Computed values

With r²SCAN, we obtain for a freestanding sheet of 3R-molybdenum ditelluride (2-layer stack) (remark: doubtful) a conduction band minimum below the vacuum level of 3.83 eV. Measurements on MoTe2 (P63/mmc) find an electron affinity of 4.14 eV (film, 5.6 nm, UPS valence edge combined with the Tauc gap). Calculations on a sheet of SrCaCd2Br8 with PBE yield a conduction band minimum below the vacuum level of 4.15 eV. With PBE+D3(BJ), we obtain for a (1 1 0)-oriented Ga4GeS8 surface [C2/m, no. 12] (film thickness 3.5 Å) (remark: doubtful: the cells may differ in a second way, such as a distortion that only some of them made, so their differences needn't come from the stated change) a conduction band minimum below the vacuum level of 4.76 eV. With PBEsol, we obtain for a (11-20)-oriented ordered CdS0.5Se0.5 surface [P3m1, no. 156] (film thickness 6.3 Å) a conduction band minimum below the vacuum level of 4.07 eV. Calculations on a (0 0 1)-oriented α-tin surface (H-terminated 6.5 Å slab) with PBE yield a conduction band minimum below the vacuum level of 3.80 eV. Calculations on a (0 1 0)-oriented MgCd2C3N6 surface [C2/m, no. 12] (film thickness 15.5 Å) with PBEsol yield a conduction band minimum below the vacuum level of 2.65 eV. With HSE06@PBE, we obtain for a (11-20)-oriented CuPt-ordered Ga0.5Al0.5As surface [R3m, no. 160] (film thickness 10.0 Å) a conduction band minimum below the vacuum level of 4.15 eV. Calculations on the (010) surface of Hg3O2Cl2 [P21/c] (10.6 Å film) with HSE06@PBE (remark: doubtful: the cells may differ in a second way, such as a distortion that only some of them made, so their differences needn't come from the stated change) yield a conduction band minimum below the vacuum level of 5.08 eV.